Simulation summary

Calculations on Mg2YAu2 [I4/mmm, tetragonal] with MS0 yield an electronic DOS in a window of about ±0.4 eV centered on the Fermi energy of 0.500 states/eV per atom.
Calculations on MgTi2Ga2 [P4/mbm] with PBEsol yield an electronic DOS in a window of about ±0.2 eV centered on the Fermi energy of 0.656 states/eV per atom.
With LDA, we obtain for Hg substituting for Ga in Y5Ir2Ga [Fmmm] (1 in 4) an electronic DOS in a window of about ±0.4 eV centered on the Fermi energy of 0.948 states/eV per atom.
With HSE06, we obtain for a (100)-oriented surface of GaAl4As4Sb [I-4m2, tetragonal] (8.2 Å thick film) a computed direct band gap of 1.873 eV.
With PBEsol+DMFT, we obtain for Nb_Mg in AlB2-type MgB2 (doped with 25% niobium) a max. long-lived d moment (PM state) of 0.193 μB and a maximum instantaneous local moment of a d shell of 1.691 μB.
With r²SCAN, we obtain for Y2TaNbN4O2 [C2] a transverse elastic wave velocity in the polycrystal of 3.478 km s⁻¹ and a Debye temperature from elastic constants of 499.6 K.
With r2SCAN+D3(BJ)-ATM, we obtain for Re substituting for Nb in Nb3Te [Pm-3n] (1 in 24) an electronic DOS in a window of about ±0.4 eV centered on the Fermi energy of 0.511 states/eV per atom.
Calculations on Si substituting for As (site 2 of 3) in Al4PAs3 [P3m1] (1 in 12) with r2SCAN0 yield a computed widest DOS gap near the Fermi level EF of 2.112 eV and a computed HOMO-LUMO energy gap ΔEHL of 0.000 eV.
With HSE06, we obtain for Na_Ba in Ba2Nb5O9 [P4/mmm, tetragonal] (1/4 substitution) (remark: doubtful: it includes the strain energy of another functional's geometry) a substitution energy of 1.92 eV.
With HISS, we obtain for Pt_Cu in auricupride (AuCu3) (1/24 substitution) an electronic DOS in a window of about ±0.4 eV centered on the Fermi energy of 0.202 states/eV per atom.
With LDA, we obtain for neutral Ag_Cu (site 1 of 2) in AgCu4F8 [C2/m, monoclinic] (26-atom supercell, referenced to the pure elements) (remark: doubtful: it includes the strain energy of another functional's geometry) a formation energy E_f of 0.94 eV.
With HSE06, we obtain for a (001)-oriented surface of Sr2OPo [P4/nmm, tetragonal] (9.5 Å thick film) a computed electronic band gap of 2.84 eV.
With optPBE-vdW, we obtain for a (0001)-oriented surface of Co [P6/mmm, hexagonal] (6.4 Å thick film) a work function φ of 4.99 eV. When Co (hcp, P63/mmc) is measured, the work function is 5.1 eV ((0001) face, 300 K, photoemission).
With mBEEF, we obtain for neutral B_i in LaTiGe3 [P63/mmc, hexagonal] (30-atom supercell, referenced to the pure elements) (remark: doubtful: it includes the strain energy of another functional's geometry) a formation energy E_f of 2.83 eV.
With r²SCAN, we obtain for ordered Ti2Ge0.5Si0.5 [P4/mcc, tetragonal] a lattice parameter a of 6.158 angstrom and a c of 4.996 angstrom.
With PBEsol, we obtain for ZrPt6Sn [P4/mmm, tetragonal] an electronic DOS in a window of about ±0.4 eV centered on the Fermi energy of 0.312 states/eV per atom.
With r²SCAN, we obtain for Ni_Pd in PdAu2Zn5 [C2/m, monoclinic] (1/4 substitution) a lattice parameter a of 5.872 angstrom, a cell parameter along the b axis of 5.847 angstrom, a c of 7.433 angstrom, a mean distance between the dopant and its 14 nearest neighbours of 2.786 angstrom and a relative change in volume per atom of -1.062 %.
Calculations on neutral H_i in Ti3WMo2B4 [Amm2, orthorhombic] (cell size N_atoms = 30) with r²SCAN yield an electronic DOS in a window of about ±0.4 eV centered on the Fermi energy of 0.307 states/eV per atom.
With r²SCAN, we obtain for In_Zn (next to 8 Ni) in ZrNi3Zn2 [P-3m1, trigonal] (doped with 25% indium) a lattice parameter a of 4.268 angstrom, a mean distance between the dopant and its 8 nearest neighbours of 2.601 angstrom and a relative change in volume per atom of 4.266 %.
With PET-MAD-S 1.6 (machine-learned potential), we obtain for the (11-20) surface of Cs3K2AuAs2 [R-3m] (8.9 Å film) a surface energy of 0.36 J/m^2.
Calculations on a (110)-oriented surface of IrRhIn2 [Fm-3m, cubic] (4.5 Å thick film) with PBEsol yield a surface energy of 1.45 J/m^2.
With r²SCAN, we obtain for Ba_La in LaPbO2Cl [P21/m, monoclinic] (1/6 substitution) a substitution energy of 3.59 eV.
With PBEsol, we obtain for Bi_Si in A15 Nb3Si [Pm-3n, cubic] (1/16 substitution) an electronic DOS in a window of about ±0.4 eV centered on the Fermi energy of 1.029 states/eV per atom.
With r²SCAN, we obtain for a (100)-oriented surface of Zn2Ge3O8 [C2/m, monoclinic] (14.4 Å thick film) an E_vac − E_CBM of 3.46 eV.